First-principles data

orthorhombic SnGeCSi5 [P222] was studied in DFT-LDA, where its computed band gap Eg equals 0.00 eV.
Within r²SCAN, monoclinic CdAl2Mg2S6 [C2/m] is found to have a ⟨d⟩ from the Cd site to its 6 NNs of 2.670 Å.
As measured, Fe2MnSi (Fm-3m) has a volume of 10.92 Å³/atom (diffraction). Within MACE-MPA-0 (machine-learned potential), Heusler Fe2MnSi is found to have a V/N of 10.9 Å³ per atom.
Mg6S5Se [R3m] was studied in PET-OMAD-S (machine-learned potential) (remark: without LO-TO splitting), where its highest-frequency Γ mode without LO–TO splitting equals 394 cm^-1.
Within SevenNet-l3i5 (machine-learned potential), Au3AgPb4 [R3m] (remark: without LO-TO splitting) is found to have a highest-frequency Γ mode without LO–TO splitting of 95 cm^-1.
Within r²SCAN, orthorhombic VTi2Si3 [Amm2] (biaxially strained by +0.5% in the (010) plane) is found to have a lattice parameter along the a axis of 3.583 Å, a lattice parameter b of 3.727 Å, a length of lattice vector c of 12.55 Å, a ρ_calc of 4.578 g/cm3, an average nearest-neighbor distance of 2.590 Å and a shortest V–neighbor distance in the first coordination shell of 2.595 Å.
Within HSE, tetragonal MnNa2SiSe4 [P-4] (biaxially strained by +1% in the (100) plane) is found to have a magnetic moment per atom of 0.00 μB per atom.
Within GGA-PBEsol, triclinic Al2MoNbTi [P-1] (+2% [001] uniaxial strain) is found to have a V/N of 15.9 Å³ per atom.